A chlorine-on-sulfur substitution (site 1 of 4) in NbTa3S8 in Pmm2 (substituted fraction x = 1/16) was studied in PBE+D3(BJ), where its length of lattice vector a equals 3.298 Å, its length of lattice vector b equals 11.78 Å, its c-axis lattice parameter equals 5.711 Å, its avg. dopant–NN distance (3 neighbors) equals 2.556 Å and its change in cell volume per atom equals 1.028 %.
Within DFT-PBE, Hf substituting for Zr in Sn2ZrTiO6 in R3m (1 in 4) is found to have a length of lattice vector a of 5.770 Å, a c-axis lattice parameter of 14.44 Å, an avg. dopant–NN distance (3 neighbors) of 2.002 Å and a change in cell volume per atom of -0.421 %.
Within DFT-PBEsol, Al substituting for Ti in Ti3Si3N8 in P-6 (1 in 6) is found to have a length of lattice vector a of 8.030 Å, a c-axis lattice parameter of 3.013 Å, an avg. dopant–NN distance (4 neighbors) of 1.862 Å and a change in cell volume per atom of -0.727 %.
MoNb2CN2 in P-6m2 was studied in DFT-PBE, where its length of lattice vector a equals 2.957 Å, its c-axis lattice parameter equals 8.592 Å, its D_calc equals 8.214 g cm⁻³, its average nearest-neighbor distance equals 2.201 Å and its minimum interatomic distance equals 2.176 Å.
Within DFT-PBE, a niobium-on-zirconium substitution in rock-salt ZrN in Fm-3m (25% Nb-doped) is found to have a length of lattice vector a of 4.552 Å, an avg. dopant–NN distance (6 neighbors) of 2.276 Å and a change in cell volume per atom of -2.892 %.
Within DFT-r2SCAN, Ga3AsSb2 in I-4m2 is found to have a length of lattice vector a of 4.235 Å and a c-axis lattice parameter of 17.89 Å.
Within DFT-r2SCAN, a platinum-on-palladium substitution in GaNiPdAs in Pmn2_1 (substituted fraction x = 1/8) is found to have a length of lattice vector a of 3.497 Å, a length of lattice vector b of 5.640 Å, a c-axis lattice parameter of 6.057 Å, an avg. dopant–NN distance (10 neighbors) of 2.680 Å and a change in cell volume per atom of 0.160 %.
Within DFT-PBEsol, a phosphorus-on-oxygen substitution (site 3 of 4) in ScLuSi2O7 in C2 (substituted fraction x = 1/21) is found to have a length of lattice vector a of 6.755 Å, a length of lattice vector b of 8.701 Å, a c-axis lattice parameter of 4.750 Å, an avg. dopant–NN distance (2 neighbors) of 2.172 Å and a change in cell volume per atom of 3.253 %.
NbTaPdSe6 in Cm was studied in PBE+D3(BJ), where its length of lattice vector a equals 12.26 Å, its length of lattice vector b equals 3.344 Å, its c-axis lattice parameter equals 10.31 Å, its D_calc equals 7.446 g cm⁻³, its average nearest-neighbor distance equals 2.531 Å and its angle β between the conventional lattice vectors a and c equals 115.6 °.
Within DFT-PBE, a magnesium-on-lithium substitution (site 1 of 2) in beta-Li3PO4 (substituted fraction x = 1/12) is found to have a length of lattice vector a of 6.289 Å, a length of lattice vector b of 5.339 Å, a c-axis lattice parameter of 4.913 Å, an avg. dopant–NN distance (4 neighbors) of 2.083 Å and a change in cell volume per atom of 3.857 %.
Within DFT-PBE, a tantalum-on-hafnium substitution (site 3 of 3) in Zr2Hf5N7 in Immm (10% Ta-doped) is found to have a length of lattice vector a of 3.211 Å, a length of lattice vector b of 4.538 Å, a c-axis lattice parameter of 22.54 Å, an avg. dopant–NN distance (6 neighbors) of 2.285 Å and a change in cell volume per atom of -0.565 %.
Within DFT-PBE, Na2BrF in P4/mmm is found to have a length of lattice vector a of 3.935 Å and a c-axis lattice parameter of 5.490 Å.
Sb6SSe2Te6 in Cm was studied in PBE+D3(BJ), where its length of lattice vector a equals 7.233 Å, its length of lattice vector b equals 12.53 Å, its c-axis lattice parameter equals 9.986 Å, its D_calc equals 6.376 g cm⁻³, its average nearest-neighbor distance equals 2.912 Å and its angle β between the conventional lattice vectors a and c equals 103.9 °.
Within DFT-PBE, an yttrium-on-hafnium substitution in Zr4HfO10 in I4/m (substituted fraction x = 1/4) is found to have a length of lattice vector a of 8.109 Å, a c-axis lattice parameter of 5.126 Å, an avg. dopant–NN distance (8 neighbors) of 2.316 Å and a change in cell volume per atom of 0.920 %.
Within DFT-PBEsol, Ba2PCl in R-3m is found to have a length of lattice vector a of 4.601 Å and a c-axis lattice parameter of 22.43 Å. In the lab, it shows a = 4.631, c = 22.71 Å (diffraction).
Cd substituting for In in InAs in Imm2 (under +2.25% of biaxial strain in the (110) plane, 1 in 16) was studied in DFT-PBE, where its length of lattice vector a equals 4.300 Å, its length of lattice vector b equals 4.463 Å, its c-axis lattice parameter equals 6.312 Å, its avg. dopant–NN distance (4 neighbors) equals 2.688 Å and its change in cell volume per atom equals -0.362 %.
A carbon-on-phosphorus substitution in Ga3PAs2 in P3m1 (substituted fraction x = 1/4) was studied in DFT-PBEsol, where its length of lattice vector a equals 3.882 Å, its c-axis lattice parameter equals 9.616 Å, its avg. dopant–NN distance (4 neighbors) equals 2.044 Å and its change in cell volume per atom equals -4.055 %.
Within DFT-r2SCAN, TiZr2HfO8 in C222 is found to have a length of lattice vector a of 5.574 Å, a length of lattice vector b of 10.42 Å and a c-axis lattice parameter of 5.580 Å.
Within PBE+D3(BJ), VWS2Te2 in P3m1 is found to have a length of lattice vector a of 3.326 Å and a c-axis lattice parameter of 12.75 Å.
Within DFT-PBE, Ca substituting for Sr in SrIn2 in Cmcm (1 in 8) is found to have a length of lattice vector a of 5.077 Å, a length of lattice vector b of 8.796 Å, a c-axis lattice parameter of 8.086 Å, an avg. dopant–NN distance (14 neighbors) of 3.618 Å and a change in cell volume per atom of -1.096 %.
Within DFT-PBE, Ba substituting for K in KAu5 in P6/mmm (1 in 6) is found to have a length of lattice vector a of 5.815 Å, a c-axis lattice parameter of 4.543 Å, an avg. dopant–NN distance (18 neighbors) of 3.583 Å and a change in cell volume per atom of 0.504 %.
Within DFT-PBEsol, a cobalt-on-silicon substitution (site 6 of 9) in SnGeCSi9 in Cm (3.7% Co-doped) is found to have a length of lattice vector a of 16.50 Å, a length of lattice vector b of 3.811 Å, a c-axis lattice parameter of 7.515 Å, an avg. dopant–NN distance (4 neighbors) of 2.157 Å and a change in cell volume per atom of -1.170 %.
Within DFT-r2SCAN, a tin-on-arsenic substitution (site 1 of 4) in Al8As7Sb in C2 (3.57% Sn-doped) is found to have a length of lattice vector a of 12.88 Å, a length of lattice vector b of 5.778 Å, a c-axis lattice parameter of 11.49 Å, an avg. dopant–NN distance (4 neighbors) of 2.641 Å and a change in cell volume per atom of 0.889 %.
A selenium-on-sulfur substitution (next to 3 Ti) in MoTiS4 in P-6m2 (substituted fraction x = 1/16) was studied in PBE+D3(BJ), where its length of lattice vector a equals 3.224 Å, its c-axis lattice parameter equals 11.94 Å, its avg. dopant–NN distance (3 neighbors) equals 2.540 Å and its change in cell volume per atom equals 1.025 %.
Within DFT-PBEsol, PbCsCl3 in R3m is found to have a length of lattice vector a of 7.944 Å, a c-axis lattice parameter of 9.733 Å, a D_calc of 4.181 g cm⁻³, an average nearest-neighbor distance of 3.029 Å and an average distance d_avg from Pb to the 3 nearest atoms of 2.809 Å. As measured, PbCsCl3 (cubic perovskite, Pm-3m) has a density of 4.168 g/cm³ (323 K, X-ray density).
W4Se3Te5 in Pm was studied in PBE+D3(BJ), where its length of lattice vector a equals 6.116 Å, its length of lattice vector b equals 3.405 Å, its c-axis lattice parameter equals 13.32 Å and its angle β between the conventional lattice vectors a and c equals 91.35 °.
A magnesium-on-gallium substitution in corundum-type Ga2O3 (substituted fraction x = 1/16) was studied in DFT-PBEsol, where its length of lattice vector a equals 5.015 Å, its c-axis lattice parameter equals 13.47 Å, its avg. dopant–NN distance (6 neighbors) equals 2.066 Å and its change in cell volume per atom equals 0.491 %.
Pd substituting for Ni (next to 4 Ni) in Ni23B6 in Fm-3m (1 in 23) was studied in DFT-PBE, where its length of lattice vector a equals 10.48 Å, its avg. dopant–NN distance (4 neighbors) equals 2.480 Å and its change in cell volume per atom equals 1.252 %.
Within rev-vdW-DF2, Ge2STe in R3m is found to have a length of lattice vector a of 4.016 Å and a c-axis lattice parameter of 20.49 Å.
An indium-on-tin substitution in zeta′-SnAu5 (substituted fraction x = 1/4) was studied in DFT-PBEsol, where its length of lattice vector a equals 5.044 Å, its c-axis lattice parameter equals 14.53 Å, its avg. dopant–NN distance (12 neighbors) equals 2.924 Å and its change in cell volume per atom equals -0.361 %.
A lead-on-sodium substitution in Cu2Na in Fd-3m (substituted fraction x = 1/8) was studied in DFT-r2SCAN, where its length of lattice vector a equals 7.152 Å, its avg. dopant–NN distance (16 neighbors) equals 2.995 Å and its change in cell volume per atom equals 0.434 %.
Within DFT-PBEsol, PbSiGe2 in R3m is found to have a length of lattice vector a of 4.167 Å, a c-axis lattice parameter of 20.78 Å, a D_calc of 6.065 g cm⁻³, an average nearest-neighbor distance of 2.485 Å and a minimum interatomic distance of 2.392 Å.